Formula	Symmetry	System	Functional	Remark	Volume [Å³ per atom]	expt.
MgSn3N4	Pm-3m	-	BLYP	-	13.7	-
Nd$_2$Co$_2$Al intermetallic	Immm	-	DFT-PBEsol	doubtful	18.0	-
indium gallium zinc oxide (InGaZnO$_4$)	R3m	-	PET-OMat-S (machine-learned potential)	-	12.2	-
V$_2$Ta$_3$Nb$_2$C$_7$ (vanadium tantalum niobium carbide)	R3m	+1.6% uniaxial strain along [0001]	DFT-r2SCAN	-	10.7	-
COSe	R3m	at 4 GPa	r2SCAN+D3(BJ)	-	17.7	-
Ni$_4$Cu$_3$ intermetallic	I4/mmm	+1.5% biaxial strain in the (001) plane	DFT-r2SCAN	-	11.0	-
CaWMnP2	I-4m2, no. 119	-	DFT-PBEsol	-	16.1	-
Fe$_2$ZnSi (iron zinc silicide)	P4/mmm	+4.5% uniaxial strain along [001]	DFT-PBEsol	-	11.1	-
Cd$_3$Zn$_3$Se$_5$Te	P3m1	-	DFT-r2SCAN	-	26.8	-
LaCuAuGe$_2$ (lanthanum copper gold germanide)	I-4m2	-	DFT-PBEsol	-	19.0	-
Au2Mg3	R-3m	-	DFT-PBEsol	-	19.4	-
ordered Ge$_{6.5}$Si$_{0.5}$C	Cm	-3% uniaxial strain along [001]	DFT-r2SCAN	-	19.2	-
Ti$_4$InPbN$_2$ (titanium indium lead nitride)	P-6m2	-3.6% biaxial strain in the (0001) plane	r2SCAN-L	-	14.4	-
Cd$_4$BeS$_5$ (cadmium beryllium sulfide)	R3m	-	PET-MAD-S 1.6 (machine-learned potential)	-	23.1	-
FePt2Ni	P4/mmm	-	N12	-	13.1	-
Cd$_3$Hg$_3$SSe$_5$	Cm	-	Stillinger-Weber (force field)	-	27.4	-
Zr$_4$Ta$_2$SiC$_4$	C2/m	-	SevenNet-l3i5 (machine-learned potential)	-	14.7	-
CaZn$_2$O$_3$ (calcium zinc oxide)	P3m1	at 6 GPa	PET-OMat-S (machine-learned potential)	-	13.4	-
Sr$_2$CaIn$_2$As$_4$ (strontium calcium indium arsenide)	C2/m	-	DFT-r2SCAN	-	27.4	-
Mo$_3$NbCN$_2$	Imm2	-	PET-OMat-S (machine-learned potential)	-	11.4	-
Ca$_3$Ag$_2$Sn$_2$As$_4$ (calcium silver tin arsenide)	P-3m1	-0.5% biaxial strain in the (0001) plane	r2SCAN+rVV10	-	25.1	-
V2CrMn	P4/mmm	-	MS-B86bl	-	11.9	-
Nb$_3$Co$_8$Ag intermetallic	P3m1	at 12 GPa	DFT-PBEsol	-	11.6	-
CuNiSn intermetallic	P-62m	-	r2SCAN+rVV10	-	14.5	-
Mn$_4$Pt$_5$Ni intermetallic	P4/mmm	at 1.5 GPa	DFT-r2SCAN	-	14.5	-
Ni5In2Sn	I4/mmm	-	PET-OMat-S (machine-learned potential)	-	14.3	-
alpha-plumbous oxide	-	+2% uniaxial strain along [110]	r2SCAN+rVV10	-	19.9	unstrained PbO (P4/nmm): volume = 19.68 Å³/atom (77 K, diffraction)
Mn$_2$CoGe (manganese cobalt germanide)	P4/mmm	+3% biaxial strain in the (001) plane	BEEF-vdW	-	12.7	-
Ba$_2$Ag$_4$CuGe$_3$ (barium silver copper germanide)	P-4m2	+0.5% biaxial strain in the (001) plane	DFT-PBEsol	-	22.0	-
Bi3Se4	R-3m	at 1 GPa	rev-vdW-DF2	-	28.4	Bi3Se4 (R-3m) at ambient pressure: volume = 29.67 Å³/atom (diffraction)
NbVNi$_{12}$In$_2$ intermetallic	I4/mmm	-	DFT-PBEsol	-	11.9	-
Cu$_2$CdGeSe$_2$Te$_2$	C2	-1.6% biaxial strain in the (010) plane	DFT-HSE06	-	25.6	-